First-principles data

- O3 Sr1 Ti1 [Amm2]: DFT-PBEsol ρ 5.145 g/cc, mean nearest-neighbor separation 2.072 Å, cell length a 3.893 Å, unit cell dimension b 5.514 Å, cell parameter along the c axis 5.518 Å, Sr–neighbour distance averaged over the 12 closest atoms 2.757 Å [experiment: O3 Sr1 Ti1 (Pm-3m): density = 5.11 g/cm³ (theoretical full density)]
- Al2 Cu1 Ru2 [I4mm]: DFT-r2SCAN volume 13.1 Å^3/atom
- C2 Gd2 Ir3 Rh3 [R$\bar{3}$m], 1 + 1 superlattice: DFT-PBEsol magnetic moment 1.40 μB/atom
- CsRbH2Te2 [Pm], 1 + 1 superlattice: DFT (LDA) effective mass of electrons 0.30 m_e
- Al1 Ga1 Mg1 Se4 [P222], 3 + 3 superlattice: SCAN effective mass of electrons 0.22 m_e
- tetragonal GeP: WC volume 17.6 Å^3/atom [experiment: GeP (C2/m): volume = 20.75 Å³/atom (90 K, diffraction)]
- Ba1 Nb1 O6 Ru1 Sr1 [F$\bar{4}$3m], 1 + 1 superlattice: SevenNet-l3i5 (machine-learned potential) volume 13.5 Å^3/atom
- Co1 Ir2 Mo1 [Ama2]: DFT-PBEsol calculated band gap 0.00 eV
- Hf4 Sn1 Zn1 [P4/nmm], 2 + 2 superlattice: DFT-PBEsol density of states within about 0.4 eV of the Fermi energy 0.689 states/eV per atom, Voigt–Reuss–Hill shear modulus 44.45 GPa, aggregate Young's modulus Y (VRH) 117.3 GPa, polycrystalline Poisson's ratio ν (Hill average) 0.320, v$_{L}$ (polycrystal) 3.708 km s⁻¹, transverse acoustic velocity v$_{T}$ in polycrystalline form 1.908 km s⁻¹
- H1 Se2 V1, nanosheet: DFT-r2SCAN ionization potential (IP) 6.07 eV
- Ba1 Cu6 Si2 Sr1 [P$\bar{4}$m2], 1 + 1 superlattice: vdW-DF-cx density of states within about 0.4 eV of the Fermi energy 0.427 states/eV per atom
- Au2 Ba2 In1 [Immm]: MS-PBEl calculated band gap 0.00 eV